Simulation summary

We ran PET-OMat-S (machine-learned potential) on trigonal TiNb2N3 [P-3m1] (remark: without LO-TO splitting) and found that its ω_max(Γ) is 531 cm^-1.
When Cu [Fm-3m] is calculated with DFT-PBE, the density of states within about 0.2 eV of the Fermi energy is 0.309 states/eV per atom and the mean magnitude of the group velocity on the Fermi surface is 10.76 10⁵ m/s.
When tetragonal SrMn2BiO6 [I4mm] ((101)-layered antiferromagnetic order) is calculated with DFT-PBEsol, the theoretical band gap is 0.00 eV.
We ran vdW-DF on trigonal AlInGa2O6 [P-3m1] and found that its directional harmonic mean hole mass ⟨1/m_h*⟩⁻¹ is 1.902 m_e.
When trigonal MgCdPI [P3m1] ((0001) biaxial strain, ε = -1%) is calculated with PBE+D3(BJ), the strain energy is 1.988 meV atom⁻¹ and the average in-plane stress (σ_xx + σ_yy)/2 (tensile > 0) is -1.067 GPa.
We ran PBE+D3 on trigonal Cd6Te5Se [P31m] ((0001) biaxial strain, ε = +1.6%) and found that its CBM effective mass is 0.05 m_e.
We ran PET-OMat-S (machine-learned potential) on hcp Co [P63/mmc] (+1.6% biaxial strain in the (0001) plane, other dimensions held) (remark: without LO-TO splitting) and found that its ω_max(Γ) is 254 cm^-1.
We ran hybrid DFT (HSE06) on a sheet of InSe and found that its theoretical direct band gap is 2.282 eV.
We ran DFT-PBEsol on trigonal GaB5P6 [P31m] and found that its V/N is 12.7 A^3/atom.
When hexagonal TaNbC2 [P-6m2] (under 5 GPa) is calculated with PET-OMAD-S (machine-learned potential) (remark: without LO-TO splitting), the ω_max(Γ) is 672 cm^-1.
We ran DFT-PBE on BaAl2ZrO6 [P4/mmm] and found that its theoretical direct band gap is 2.107 eV.
When Pb2SiO4 (C2) is measured, the volume is 16.01 Å³/atom (diffraction). When Pb2SiO4 [I4/mmm] is calculated with DFT-PBE, the V/N is 13.4 A^3/atom.
When rhombohedral LiNaClBr [R3m] ((0001) biaxial strain, ε = +1.5%) is calculated with PBE0@PBE, the theoretical band gap is 6.39 eV.
When RuPtS4 [Cmmm] (at 3 GPa) is calculated with PET-OMat-S (machine-learned potential), the V/N is 17.8 A^3/atom.
We ran PBE0@PBE on tetragonal SnGeC14 [P-4m2] and found that its theoretical band gap is 3.39 eV.
When a sheet of MoW3Se8 is calculated with DFT-PBE, the ionization energy is 5.15 eV.
We ran DFT-PBE on rhombohedral Ca3Ni2Al7 [R-3m] and found that its unit-cell parameter a is 5.550 Å and its c-axis lattice parameter is 25.49 Å.
We ran DFT (r2SCAN) on tetragonal Cd2MgWO6 [I4/m] and found that its directional harmonic mean hole mass ⟨1/m_h*⟩⁻¹ is 2.615 m_e.
When monoclinic HfSi3O8 [C2/m] is calculated with DFT-PBE, the volumetric mass density is 5.931 g/cm^3, the mean nearest-neighbour distance is 1.823 Å, the unit-cell parameter a is 8.651 Å, the unit-cell edge length b is 5.763 Å, the c-axis lattice parameter is 4.392 Å and the interaxial angle β in the conventional cell is 92.35 °.
Experimentally, Mn3Sn (P63/mmc) has a = 5.676, c = 4.531 Å (Powder XRD of crushed crystals). When hexagonal Mn3Sn [P6_3/mmc] (spin-polarized, FM) is calculated with DFT-PBE, the unit-cell parameter a is 5.447 Å, the c-axis lattice parameter is 4.314 Å, the volumetric mass density is 8.494 g/cm^3 and the mean nearest-neighbour distance is 2.530 Å.
Experiment gives unstrained MoN (hexagonal) a density of 9.2 g/cm³ (298 K). When hexagonal molybdenum mononitride [P6_3/mmc] ((0001) biaxial strain, ε = -1%) is calculated with DFT-PBE, the unit-cell parameter a is 2.827 Å, the c-axis lattice parameter is 11.45 Å, the volumetric mass density is 9.217 g/cm^3, the mean nearest-neighbour distance is 2.155 Å, the shortest Mo nearest-neighbour distance is 2.139 Å and the distance from molybdenum to the furthest atom in its first coordination sphere is 2.204 Å.
We ran DFT (LDA) on cubic InAlO3 [Pm-3m] (under 4 GPa) and found that its density of states within about 0.2 eV of the Fermi energy is 0.244 states/eV per atom.
We ran DFT-PBEsol on rhombohedral BaSr3F8 [R-3m] ((0001) biaxial strain, ε = -1%) and found that its lattice strain perpendicular to the (0001) planes is 0.905 %.
When Ba3Ti2O7 [Fmm2] (+1% biaxial strain in the (001) plane) is calculated with PET-MAD-S 1.6 (machine-learned potential), the V/N is 14.6 A^3/atom.
We ran DFT (LDA) on monoclinic BiSbSe3 [C2/m] and found that its V/N is 26.1 A^3/atom.
We ran DFT-PBE on Al3PAsSb [P3m1] and found that its CBM effective mass is 0.16 m_e.
When tetragonal Co3Cu3Sb2 [P4mm] is calculated with PET-OMat-S (machine-learned potential), the G_Hill is 50.28 GPa, the aggregate Young's modulus Y (VRH) is 132.9 GPa, the single-crystal elastic constant C11 is 185.8 GPa, the single-crystal elastic constant C12 is 94.22 GPa, the single-crystal elastic constant C13 is 93.36 GPa and the single-crystal elastic constant C33 is 181.2 GPa.
When rhombohedral Pb3ZnS4 [R-3m] (under 4 GPa) is calculated with DFT-PBEsol, the dilatation ΔV/V is -5.241 %.
We ran DFT-PBEsol on ferroelectric lithium niobate [R3c] (uniaxial strain ε = +1% along [11-20]) (remark: doubtful) and found that its CBM effective mass is 1.32 m_e.
When ZnCd3Te4 [P-43m] is calculated with PBEsol+D3(BJ), the ν (Hill average) is 0.353, the longitudinal sound velocity v_l (polycrystalline) is 3.401 km/s, the polycrystalline shear wave velocity is 1.620 km/s and the Debye temperature derived from elastic moduli is 172.6 K.
In the lab, MnCl2 (scacchite, R-3m) shows a formation enthalpy of -481.3 kJ/mol (298.15 K). When trigonal manganese(II) chloride [P-3m1] is calculated with rev-vdW-DF2 (remark: not the ground state), the E_f is -1.17 eV per atom.
We ran DFT-PBE on orthorhombic CoNiGeSi [Pmc2_1] (sheared by +3.6% between the [001] and [100] axes) and found that its density of states within about 0.2 eV of the Fermi energy is 0.375 states/eV per atom, its strain energy is 6.631 meV atom⁻¹ and its shearing stress (τ) is 4.579 GPa.